Computed values

When Ra2LaNbO6 in C2/m is calculated with r2SCANh, the atomic volume is 16.6 Å3/atom. When niobium oxynitride in Pmmn, orthorhombic is calculated with r2SCAN+D3, the ΔE_f is -1.86 eV per atom. When BaBiHgK in P4/nmm, tetragonal is calculated with DFT-HSE06, the calculated E_g (direct) is 1.25 eV. When Cl5S2Sb3 in I-43m, cubic is calculated with DFT-r2SCAN, the ρ is 4.14 g/cc, the formation energy with respect to competing phases is 168 meV/atom and the E_coh is 2.64 eV per atom. When Rb2FeCrBr6 in Cc is calculated with r2SCAN+U+rVV10, the net magnetization is 0.00 μ_B/atom. We ran r2SCAN+U on CoCr5O9 in P-1, triclinic and found that its G is 124 GPa and its Young's modulus (Y) is 316 GPa. When Cl3HO3S2 in P1, triclinic is calculated with r2SCAN+D4, the ΔE_f is -0.61 eV per atom. When Cl6CoRh in C2, monoclinic is calculated with r2SCAN+U, the net magnetization is 0.25 μ_B/atom. We ran DFT-PBEsol on Li3NiN in Pm-3m and found that its ρ is 2.86 g/cc and its DOS at the Fermi level is 0.66 per eV per atom. We ran r2SCAN+U on Co9Cu2O11 in C2/m, monoclinic and found that its atomic volume is 9.8 Å3/atom. Experimentally, CaFe2O4 (Pnma) has an ordered moment of 4 μB (for Fe, 4.2 K). We ran r2SCAN+U on calcium ferrite in P-6, hexagonal and found that its largest site-resolved magnetic moment is 3.96 Bohr magnetons, its magnetization is 0.00 T and its energy of the lowest non-ferromagnetic order relative to the ferromagnetic state is -106 meV per magnetic atom. When LaRhS3 in Pnma, orthorhombic is calculated with DD-r2SCANH with spin-orbit coupling, the calculated band gap is 1.26 eV. In the lab, Au5Eu (P6/mmm) shows an ordered moment of 7 μB (single crystal, for Eu, 2 K, saturation magnetisation) and a net moment of 1.17 μB/atom (at 2 K, by magnetisation measurements, on a single crystal). We ran DFT-r2SCAN on Au5Eu in P6/mmm, hexagonal and found that its largest site-resolved magnetic moment is 6.86 Bohr magnetons, its magnetization is 0.66 T, its Fermi-level spin polarization magnitude is 31 % and its energy of the lowest non-ferromagnetic order relative to the ferromagnetic state is 6 meV per magnetic atom. When F6FeRh in R-3, rhombohedral is calculated with DFT-r2SCAN, the atomic volume is 12.1 Å3/atom. We ran DFT-HSE06 on BiILa4O4 in C2/m, monoclinic and found that its calculated band gap is 0.56 eV. We ran DFT-PBE on Bi2IO4Y in P4/mmm, tetragonal and found that its net magnetization is 0.00 μ_B/atom.